{"compound": "CaGa2", "space_group": "P6_3/mmc, No. 194", "system": "biaxially strained by +2% in the (0001) plane", "method": "r2SCAN", "average volume per atom [Å^3/atom]": 22}
{"compound": "La3AlC", "space_group": "Pm-3m, No. 221", "method": "SevenNet-l3i5 (machine-learned potential)", "average volume per atom [Å^3/atom]": 28}
{"compound": "FeB-type YNi", "space_group": "Pnma", "system": "+2.25% biaxial strain in the (100) plane", "method": "SevenNet-0 (machine-learned potential)", "average volume per atom [Å^3/atom]": 20, "lab value": "unstrained YNi (Pnma): volume = 20.34 Å³/atom (diffraction)"}
{"compound": "Li4BaMgSi2", "space_group": "Pmm2, No. 25", "system": "biaxially strained by -1.2% in the (100) plane", "method": "LDA", "average volume per atom [Å^3/atom]": 20}
{"compound": "ordered LiGa0.5Al0.5O2", "space_group": "C2/m, No. 12", "system": "biaxially strained by -3% in the (010) plane", "method": "PBEsol", "average volume per atom [Å^3/atom]": 8}
{"compound": "YPd3Ge", "space_group": "P4mm, No. 99", "system": "biaxially strained by +1% in the (001) plane", "method": "PBE", "average volume per atom [Å^3/atom]": 19}
{"compound": "LuNbO4 (lutetium niobate)", "space_group": "P-4m2, No. 115", "method": "PBEsol", "average volume per atom [Å^3/atom]": 11}
{"compound": "La4B2N5", "space_group": "C2/m, No. 12", "system": "ε_[100] = -1.6%, uniaxial", "method": "CHGNet 0.3.0 (machine-learned potential)", "average volume per atom [Å^3/atom]": 15}
{"compound": "Ti3Ta5C4", "space_group": "P3m1, No. 156", "system": "ε_[0001] = -1%, uniaxial", "method": "PBEsol", "average volume per atom [Å^3/atom]": 13}
{"compound": "PbSi2Ge3", "space_group": "F222, No. 22", "method": "PBE", "average volume per atom [Å^3/atom]": 25}
{"compound": "TaSi5C5Sn", "space_group": "P3, No. 143", "system": "ε_[11-20] = +3%, uniaxial", "method": "PBE", "average volume per atom [Å^3/atom]": 13}
{"compound": "Sn2HfRuO6", "space_group": "Fm-3m, No. 225", "method": "PBEsol", "average volume per atom [Å^3/atom]": 13}
{"compound": "Sr2GaVO6", "space_group": "Fm-3m, No. 225", "method": "PBEsol", "average volume per atom [Å^3/atom]": 11}
{"compound": "Na6AsPSe8", "space_group": "P-4, No. 81", "system": "biaxially strained by -0.75% in the (001) plane", "method": "MACE-MPA-0 (machine-learned potential)", "remark": "doubtful", "average volume per atom [Å^3/atom]": 26}
{"compound": "ordered Ga0.5Al0.5As0.5Sb0.5", "space_group": "R3m, No. 160", "system": "biaxially strained by -1% in the (0001) plane", "method": "PBE", "average volume per atom [Å^3/atom]": 26}
{"compound": "ordered GeZr0.5Ti0.5O3", "space_group": "Pmm2, No. 25", "method": "PBE", "average volume per atom [Å^3/atom]": 14}
{"compound": "GeSc2SeTe3", "space_group": "Imm2, No. 44", "system": "ε_[010] = -1.6%, uniaxial", "method": "r2SCAN", "average volume per atom [Å^3/atom]": 28}
{"compound": "ZnSiO3 (zinc metasilicate)", "space_group": "R32, No. 155", "system": "ε_[0001] = +1.2%, uniaxial", "method": "SevenNet-0 (machine-learned potential)", "average volume per atom [Å^3/atom]": 9, "lab value": "unstrained ZnSiO3 (C2/c): volume = 11.05 Å³/atom (diffraction)"}
{"compound": "Cd2C", "space_group": "Fm-3m, No. 225", "method": "LDA", "average volume per atom [Å^3/atom]": 16}
{"compound": "CsLaZr2O6", "space_group": "Amm2", "system": "-3% uniaxial strain along [010]", "method": "SevenNet-l3i5 (machine-learned potential)", "average volume per atom [Å^3/atom]": 15}
{"compound": "PtCu5", "space_group": "C2/m, No. 12", "method": "MACE-MPA-0 (machine-learned potential)", "average volume per atom [Å^3/atom]": 13}
{"compound": "high quartz (silica)", "system": "biaxially strained by +2.4% in the (10-10) plane", "method": "non-SCC DFTB (tight binding)", "average volume per atom [Å^3/atom]": 13, "lab value": "unstrained SiO2 (P6222): volume = 13.23 Å³/atom (diffraction)"}
{"compound": "MoAl3", "space_group": "I4/mmm, No. 139", "method": "PET-MAD-S 1.6 (machine-learned potential)", "average volume per atom [Å^3/atom]": 15, "lab value": "MoAl3 (Cm): volume = 15.11 Å³/atom (diffraction)"}
{"compound": "Ni2CN", "space_group": "P4/mmm, No. 123", "method": "PBE", "average volume per atom [Å^3/atom]": 8}
{"compound": "Cs4SnS4", "space_group": "P-43m, No. 215", "method": "PBE", "average volume per atom [Å^3/atom]": 40}
{"compound": "LiBiO3 (lithium bismuthate)", "space_group": "R-3, No. 148", "method": "PBE", "average volume per atom [Å^3/atom]": 13}
{"compound": "merenskyite (palladium ditelluride)", "method": "MACE-MPA-0 (machine-learned potential)", "average volume per atom [Å^3/atom]": 25, "lab value": "volume = 23.90 Å³/atom (113 K, diffraction)"}
{"compound": "TiTa2NbCo8", "space_group": "R3m, No. 160", "system": "ε_[0001] = +1.6%, uniaxial", "method": "PBEsol", "average volume per atom [Å^3/atom]": 12}
{"compound": "CoCdSb2S2", "space_group": "Pm, No. 6", "method": "PET-OMat-S (machine-learned potential)", "average volume per atom [Å^3/atom]": 21}
{"compound": "In3GaAl2P6", "space_group": "P3m1, No. 156", "method": "LDA", "average volume per atom [Å^3/atom]": 22}
{"compound": "TiZrVSi6", "space_group": "P2, No. 3", "method": "PET-OMat-S (machine-learned potential)", "average volume per atom [Å^3/atom]": 15}
{"compound": "ordered PbZr0.5Ti0.5O3", "space_group": "Pmm2, No. 25", "system": "biaxially strained by +1% in the (001) plane", "method": "MACE-MPA-0 (machine-learned potential)", "average volume per atom [Å^3/atom]": 15}